Simulation summary

According to HSE06 hybrid DFT, Sc5IrPt4 (P4/mmm) has a calculated band gap E_g of 0.0 eV.
At the DFT (PBEsol) level, nickel monoxide (R-3m) shows an a-axis lattice constant of 2.923 angstrom and a c-axis length of 7.088 angstrom. When it is measured, a = 2.956, c = 7.228 Å (trigonally distorted rock salt, hexagonal setting, powder X-ray diffraction).
According to MACE-MPA-0 (machine-learned potential), the neutral point defect Al_i in In3Al2AsSb4 (C2) (30-atom cell, chemical potentials of the pure elements) has a ΔE_f of 1.4 eV.
At the N12 level, the point defect Cu_Ag in NbAgIn2 (P4/mmm) (1 in every 8 substituted) (remark: doubtful: it includes the strain energy of another functional's geometry) shows a ΔE_sub of 0.0 eV.
According to PET-MAD-S 1.6 (machine-learned potential), Cs2WOCl5 (I4mm) has a VRH shear modulus G of 6.44 GPa, an E_Hill of 16.15 GPa, a single-crystal elastic constant C11 of 21.02 GPa, a single-crystal elastic constant C12 of 3.73 GPa, a single-crystal elastic constant C13 of 7.81 GPa and a single-crystal elastic constant C33 of 17.56 GPa.
At the DFT (PBEsol) level, the (110) surface of Ba3Sc2Bi4 (C2/m) (13.8 Å thick layer) shows an ionization energy of 3.3 eV.
According to DFT (PBEsol), the point defect Cu_Cd in wurtzite cadmium(II) selenide (1 in every 18 substituted) has a calculated maximum gap around the Fermi energy of 0.390 eV and a calculated highest occupied to lowest unoccupied eigenvalue gap of 0.000 eV. Experimentally, undoped CdSe (α, P63mc) has a band gap of 1.74 eV (298 K).
At the r2SCAN+SOC level, the (010) surface of NbCuTe2 (P21/m) (7.5 Å film) shows an ionization energy of 4.7 eV.
According to HISS, the (11-20) surface of YScCSe (R3m) (5.4 Å thick layer) has a CBM depth below vacuum of 2.6 eV.
At the HSE06 hybrid DFT level, the (101) surface of Ti6CSb2 (Fm-3m) (4.8 Å thick layer) (remark: doubtful) shows a calculated band gap E_g of 0.2 eV.
At the r2SCAN meta-GGA level, a neutral O interstitial in Ca2Cu3AlGe4 (P-4m2) (30-atom cell) shows a largest atomic shift in the host crystal of 0.341 angstrom.
According to HSE06 hybrid DFT, the (100) surface of Y2RhNiAl (Imm2) (4.1 Å film) (remark: doubtful: it includes the strain energy of another functional's geometry) has an E_surf of 1.3 J/m².
At the MS1 level, the (110) surface of WMo3 (Fm-3m) (6.7 Å film) (remark: doubtful: it includes the strain energy of another functional's geometry) shows an E_surf of 3.3 J/m².
According to r2SCAN meta-GGA, a neutral Ti-on-La antisite in BaLaTi2O5 (P4/mmm) (36-atom cell) has an average nearest-neighbor outward relaxation at the defect site of -0.006 angstrom and a largest atomic shift in the host crystal of 0.110 angstrom.
According to DFT (PBEsol), FrAlPo2 (C2/c) has a B_0 of 12 GPa.
At the HSE06 hybrid DFT level, the (010) surface of Mg5Rh6Sn (Cmmm) (6.6 Å film) shows a calculated band gap E_g of 0.0 eV.
At the B3LYP level, Sr2PdTeO6 (C2/m) shows a calculated maximum gap around the Fermi energy of 3.477 eV and a calculated highest occupied to lowest unoccupied eigenvalue gap of 3.477 eV.
At the HSE06+D3 level, an ultrathin sheet of HfZrSe3Te (C2/m) (3-layer) shows an average nearest-neighbor distance of 2.701 angstrom, a vertical height h between the lowest and highest atoms of 16.87 angstrom and an average layer-to-layer distance of 6.571 angstrom.
According to r2SCAN+D4, the neutral point defect Ga_Cu (site 2 of 2) in Cu6InGa (P-6m2) (24-atom cell, chemical potentials of the pure elements) has a ΔE_f of 0.1 eV.
At the AM05 level, the (11-20) surface of LiLuSTe (P3m1) (8.2 Å film) shows an ionization energy of 5.0 eV.
According to DFT (PBEsol), the (110) surface of TiAu3Zn2 (P4/mmm) (8.6 Å thick layer) has an E_surf of 1.3 J/m².
According to DFT-LDA, the neutral point defect S_i in Sn3Ge3STe5 (P1) (24 atoms per supercell) has a calculated highest occupied to lowest unoccupied eigenvalue gap of 0.120 eV.
According to DFT (PBEsol), the neutral point defect Sc_Ag in Sc4Pt2PdAg (R-3m) (32-atom cell, chemical potentials of the pure elements) has a ΔE_f of 1.3 eV.
At the DFT (PBEsol) level, the (100) surface of PbTi2O5 (Pmmn) (5.6 Å thick layer) shows a CBM depth below vacuum of 2.7 eV.